Calculated properties

Ag5InF8 [I-4] was studied in DFT-r2SCAN (remark: without LO-TO splitting), where its highest-frequency Γ mode without LO–TO splitting equals 419 1/cm. Within DFT-r2SCAN, Ni3PdCd8 [Pm-3m] (remark: without LO-TO splitting) is found to have a highest-frequency Γ mode without LO–TO splitting of 187 1/cm. Within r2SCAN+D3(BJ)-ATM, Cs2NaInBr6 [Fm-3m] (remark: without LO-TO splitting) is found to have a highest-frequency Γ mode without LO–TO splitting of 185 1/cm. Within r2SCAN+D3(BJ), AgNCO [P21/m] (-1.5% uniaxial strain along [100]) (remark: without LO-TO splitting) is found to have a highest-frequency Γ mode without LO–TO splitting of 2248 1/cm. Experimentally, unstrained AgNCO (P21/m) has a highest zone-centre phonon of 2152 cm⁻¹ (powder, FT-IR absorption). Within DFT-r2SCAN, CuAu2AgIn [P3m1] (remark: without LO-TO splitting) is found to have a highest-frequency Γ mode without LO–TO splitting of 182 1/cm. Within DFT-r2SCAN, CdZn3S4 [Amm2] (+1.6% biaxial strain in the (001) plane, other dimensions held) (remark: without LO-TO splitting) is found to have a highest-frequency Γ mode without LO–TO splitting of 321 1/cm. Within DFT-HSE06, Ga4PBiSb2 [Pmm2] (remark: without LO-TO splitting) is found to have a highest-frequency Γ mode without LO–TO splitting of 335 1/cm. CaO2 [C2/c] (+3% uniaxial strain along [010], other dimensions held) was studied in r2SCAN+D4 (remark: without LO-TO splitting), where its highest-frequency Γ mode without LO–TO splitting equals 886 1/cm. Within DFT-HSE06, YPdZn4 [R3m] (remark: without LO-TO splitting) is found to have a highest-frequency Γ mode without LO–TO splitting of 260 1/cm. Within DFT-r2SCAN, In3Ga3Sb2P4 [Cm] (+0.8% biaxial strain in the (001) plane) (remark: without LO-TO splitting) is found to have a highest-frequency Γ mode without LO–TO splitting of 340 1/cm. Within DFT-r2SCAN, VNbC2 [P-6m2] (on the lattice of TaNbC2) (remark: without LO-TO splitting) is found to have a highest-frequency Γ mode without LO–TO splitting of 648 1/cm. Within DFT-PBEsol, thiogallate-type CdAl2S4 (remark: without LO-TO splitting) is found to have a highest-frequency Γ mode without LO–TO splitting of 444 1/cm. In the lab, it shows a highest zone-centre phonon of 447 cm⁻¹ (at room temperature, by Raman scattering, on a single crystal). LaMgNi2Ga2 [P-3m1] (at 9 GPa) was studied in DFT-PBEsol (remark: without LO-TO splitting), where its highest-frequency Γ mode without LO–TO splitting equals 338 1/cm. Within vdW-DF3-opt1, hexagonal RhB (remark: without LO-TO splitting) is found to have a highest-frequency Γ mode without LO–TO splitting of 556 1/cm. RuCuGa2 [Fm-3m] was studied in DFT-PBEsol (remark: without LO-TO splitting), where its highest-frequency Γ mode without LO–TO splitting equals 194 1/cm. Within PET-OMat-S (machine-learned potential), CrTiCN [R3m] (at 7.5 GPa) (remark: without LO-TO splitting) is found to have a highest-frequency Γ mode without LO–TO splitting of 693 1/cm.